DFT results

| Formula | Symmetry | System | Method | Result | measured |
|---|---|---|---|---|---|
| Y3TaO7 | Cmcm, #63 | - | r2SCAN meta-GGA | lattice constant a 7.410 Å; lattice constant b 10.49 Å; lattice constant c 7.471 Å; density 6.399 g/cm³; mean distance to the nearest neighbour 2.092 Å | - |
| ordered Ge0.125Si0.875 | Cm, #8 | +0.8% isotropic strain within the (010) plane | r2SCAN meta-GGA | lattice constant a 12.92 Å; lattice constant b 3.852 Å; lattice constant c 6.744 Å; density 2.706 g/cm³; mean distance to the nearest neighbour 2.367 Å; shortest distance from Ge to its first shell of neighbours 2.392 Å | - |
| V8Ta | I4/mmm | - | r2SCAN meta-GGA | lattice constant a 9.093 Å; lattice constant c 3.022 Å; density 7.821 g/cm³; mean distance to the nearest neighbour 2.534 Å; shortest distance from Ta to its first shell of neighbours 2.707 Å; longest distance from Ta to its first shell of neighbours 3.078 Å | - |
| Mn3FeNi4 | P2/m, #10 | - | DFT (PBEsol) | lattice constant a 4.167 Å; lattice constant b 2.708 Å; lattice constant c 8.297 Å; density 8.182 g/cm³; mean distance to the nearest neighbour 2.475 Å; β of the conventional cell 99.23 ° | - |
| Ca2PtNi3 | R-3m, #166 | - | r2SCAN meta-GGA | lattice constant a 5.072 Å; lattice constant c 12.85 Å; density 7.851 g/cm³; mean distance to the nearest neighbour 2.694 Å | - |
| ordered AgCNTe0.75S0.25 | Pm, #6 | - | DFT (PBEsol) | lattice constant a 7.423 Å; lattice constant b 4.481 Å; lattice constant c 11.54 Å; density 4.114 g/cm³; mean distance to the nearest neighbour 1.611 Å; β of the conventional cell 91.86 ° | - |
| CoAu2SnIn | P3m1 | spins ferromagnetic | DFT (PBEsol) | lattice constant a 4.463 Å; lattice constant c 5.431 Å; density 12.16 g/cm³; mean distance to the nearest neighbour 2.662 Å | - |
| TiSnSSe3 | Cm | -1% biaxial strain in the (100) plane | r2SCAN+D3(BJ) | lattice constant a 13.83 Å; lattice constant b 3.590 Å; lattice constant c 6.421 Å; density 5.102 g/cm³; mean distance to the nearest neighbour 2.545 Å; shortest distance from Ti to its first shell of neighbours 2.407 Å | - |
| BiSb3S3Te3 | Imm2, #44 | pressurized to 2 GPa | r2SCAN meta-GGA | lattice constant a 3.810 Å; lattice constant b 5.740 Å; lattice constant c 24.69 Å; density 6.477 g/cm³; mean distance to the nearest neighbour 2.816 Å; shortest distance from Te to its first shell of neighbours 2.870 Å | - |
| WMoC | Pca21, #29 | - | r2SCAN meta-GGA | lattice constant a 6.073 Å; lattice constant b 4.725 Å; lattice constant c 5.214 Å; density 12.95 g/cm³; mean distance to the nearest neighbour 2.103 Å; shortest distance from C to its first shell of neighbours 2.103 Å | - |
| Hf3PtSe8 | P1, #1 | -3% isotropic strain within the (001) plane | HSE06+D3 | lattice constant a 7.116 Å; lattice constant b 7.135 Å; density 7.959 g/cm³; mean distance to the nearest neighbour 2.566 Å; shortest distance from Se to its first shell of neighbours 2.506 Å; longest distance from Se to its first shell of neighbours 2.708 Å | - |
| ordered In0.875Ga0.125P0.625Sb0.375 | R3m, #160 | +1.5% isotropic strain within the (0001) plane | r2SCAN meta-GGA | lattice constant a 4.371 Å; lattice constant c 84.06 Å; density 4.991 g/cm³; mean distance to the nearest neighbour 2.582 Å; shortest distance from Ga to its first shell of neighbours 2.368 Å; longest distance from Ga to its first shell of neighbours 2.671 Å | - |
| CrN | P63/mmc | - | r2SCAN meta-GGA | lattice constant a 2.687 Å; lattice constant c 10.27 Å; density 6.827 g/cm³; mean distance to the nearest neighbour 2.009 Å; shortest distance from Cr to its first shell of neighbours 2.005 Å; longest distance from Cr to its first shell of neighbours 2.022 Å | CrN (fcc, Fm-3m): density 6.12 g/cm³ |
| Mg2Ag3Cd3 | P-6m2 | +0.8% uniaxial strain along [1-100] | r2SCAN meta-GGA | lattice constant a 6.070 Å; lattice constant c 4.784 Å; density 7.757 g/cm³; mean distance to the nearest neighbour 2.957 Å; shortest distance from Mg to its first shell of neighbours 2.949 Å; longest distance from Mg to its first shell of neighbours 3.040 Å | - |
| FeCoPt5 | R3m | +1.5% uniaxial strain along [0001] | DFT (PBEsol) | lattice constant a 2.704 Å; lattice constant c 47.05 Å; density 18.23 g/cm³; mean distance to the nearest neighbour 2.626 Å; shortest distance from Co to its first shell of neighbours 2.591 Å; longest distance from Co to its first shell of neighbours 2.704 Å | - |
| InAl5P2As4 | P3m1, #156 | -1.5% isotropic strain within the (0001) plane | HSE06 hybrid DFT | lattice constant a 3.950 Å; lattice constant c 19.86 Å; density 3.784 g/cm³; mean distance to the nearest neighbour 2.418 Å; shortest distance from Al to its first shell of neighbours 2.371 Å; longest distance from Al to its first shell of neighbours 2.454 Å | - |
| ordered AlP0.5As0.5 | P-3m1, #164 | - | r2SCAN meta-GGA | lattice constant a 3.663 Å; lattice constant c 23.38 Å; density 3.910 g/cm³; mean distance to the nearest neighbour 2.560 Å | - |
| SnGe4C | Cm, #8 | [001] axis strained uniaxially by -1% | r2SCAN meta-GGA | lattice constant a 12.83 Å; lattice constant b 3.835 Å; lattice constant c 5.439 Å; density 5.750 g/cm³; mean distance to the nearest neighbour 2.205 Å; shortest distance from C to its first shell of neighbours 1.989 Å | - |
| CeZnPO | R-3m | - | DFT (PBEsol) | lattice constant a 3.931 Å; lattice constant c 30.45 Å; density 6.174 g/cm³; mean distance to the nearest neighbour 2.353 Å; shortest distance from P to its first shell of neighbours 2.382 Å; longest distance from P to its first shell of neighbours 2.511 Å | a = 4.012, c = 31.21 Å |
| NbSnS4 | C2/m, #12 | - | r2SCAN+D3(BJ) | lattice constant a 13.11 Å; lattice constant b 3.533 Å; lattice constant c 6.435 Å; density 4.328 g/cm³; mean distance to the nearest neighbour 2.492 Å; β of the conventional cell 118.9 ° | - |
| Au2Ag2Ga | P4/mbm | - | r2SCAN meta-GGA | lattice constant a 6.749 Å; lattice constant c 4.083 Å; density 12.13 g/cm³; mean distance to the nearest neighbour 2.656 Å; shortest distance from Au to its first shell of neighbours 2.573 Å; longest distance from Au to its first shell of neighbours 2.887 Å | - |
| C4H4As8 | P21/c, #14 | pressurized to 12 GPa | r2SCAN meta-GGA | lattice constant a 9.644 Å; lattice constant b 5.594 Å; lattice constant c 11.14 Å; density 5.047 g/cm³; mean distance to the nearest neighbour 1.608 Å; shortest distance from H to its first shell of neighbours 1.081 Å | - |
| Mo4Te7Se | Cm | - | r2SCAN+rVV10 | lattice constant a 28.88 Å; lattice constant b 3.515 Å; lattice constant c 6.088 Å; density 7.454 g/cm³; mean distance to the nearest neighbour 2.677 Å; β of the conventional cell 102.1 ° | - |
| AgCuIn2Se2Te2 | C2 | - | r2SCAN meta-GGA | lattice constant a 8.655 Å; lattice constant b 12.27 Å; lattice constant c 6.155 Å; density 5.807 g/cm³; mean distance to the nearest neighbour 2.558 Å; β of the conventional cell 134.6 ° | - |
| CaCoS2O8 | C2/m, #12 | [100] axis strained uniaxially by -1% | HSE06 hybrid DFT | lattice constant a 8.005 Å; lattice constant b 5.236 Å; lattice constant c 7.135 Å; density 3.237 g/cm³; mean distance to the nearest neighbour 1.581 Å; shortest distance from O to its first shell of neighbours 1.446 Å | - |
| Sc5Pt4Li | P4/mmm, #123 | -1.6% isotropic strain within the (001) plane | r2SCAN meta-GGA | lattice constant a 3.319 Å; lattice constant c 16.44 Å; density 9.280 g/cm³; mean distance to the nearest neighbour 2.832 Å; shortest distance from Li to its first shell of neighbours 2.991 Å; longest distance from Li to its first shell of neighbours 3.356 Å | - |
| Tm3Mn3B | I41/amd | - | DFT (PBE) | lattice constant a 9.077 Å; lattice constant c 13.11 Å | - |
| Rb3MnFe2F9 | P4/mmm, #123 | - | PBE+U | lattice constant a 4.303 Å; lattice constant c 12.60 Å | - |
| Cd3STe2 | Imm2 | - | r2SCAN meta-GGA | lattice constant a 4.486 Å; lattice constant b 13.46 Å; lattice constant c 6.291 Å; density 5.458 g/cm³; mean distance to the nearest neighbour 2.651 Å | - |
| beta-ditantalum nitride | - | [1-100] axis strained uniaxially by -1.2% | r2SCAN meta-GGA | lattice constant a 5.247 Å; lattice constant c 4.952 Å; density 15.74 g/cm³; mean distance to the nearest neighbour 2.141 Å; shortest distance from Ta to its first shell of neighbours 2.132 Å; longest distance from Ta to its first shell of neighbours 2.166 Å | unstrained Ta2N (phase not stated): density 15.46 g/cm³ (300 K); unstrained Ta2N (trigonal, P-31m): a = 5.255, c = 4.919 Å |
| Ru7Ga3 | C2/m, #12 | - | r2SCAN meta-GGA | lattice constant a 12.51 Å; lattice constant b 4.343 Å; lattice constant c 5.210 Å; density 11.09 g/cm³; mean distance to the nearest neighbour 2.547 Å; β of the conventional cell 104.1 ° | - |
| Zr2Ti2Ru3N7 | R3m, #160 | - | r2SCAN meta-GGA | lattice constant a 3.187 Å; lattice constant c 49.42 Å; density 7.785 g/cm³; mean distance to the nearest neighbour 2.126 Å; shortest distance from Ti to its first shell of neighbours 2.033 Å; longest distance from Ti to its first shell of neighbours 2.293 Å | - |